Simulation summary

VOCl in #59, +2.25% biaxial strain in the (001) plane
functional: rVV10
V/N: 17 Å³ per atom
measured: unstrained VOCl (Pmmn): volume 16.44 Å³/atom (diffraction)

B20 MnSi in #198, +2% uniaxial strain along [110]
functional: PET-OMat-S (machine-learned potential)
V/N: 12 Å³ per atom
measured: unstrained MnSi (P213): volume 11.82 Å³/atom (diffraction)

InAlPSb in #156
functional: PET-MAD-S 1.6 (machine-learned potential)
V/N: 27 Å³ per atom

berthierite (FeSb₂S₄), +1.2% biaxial strain in the (001) plane
functional: r²SCAN
V/N: 21 Å³ per atom
measured: unstrained FeSb2S4 (Pnma): volume 21.77 Å³/atom (diffraction)

Nb2AsP in Cm, -2% uniaxial strain along [100]
functional: GGA-PBE
V/N: 17 Å³ per atom

YAgO3 in P63cm, at 4 GPa
functional: GGA-PBE
V/N: 14 Å³ per atom

AlCu in #187, +2% uniaxial strain along [1-100]
functional: r²SCAN
V/N: 13 Å³ per atom
measured: unstrained AlCu (C2/m): volume 14.03 Å³/atom (diffraction)

TiZrS4 in P-3m1, +2.4% biaxial strain in the (0001) plane
functional: CHGNet 0.3.0+D3(BJ) (machine-learned potential)
V/N: 21 Å³ per atom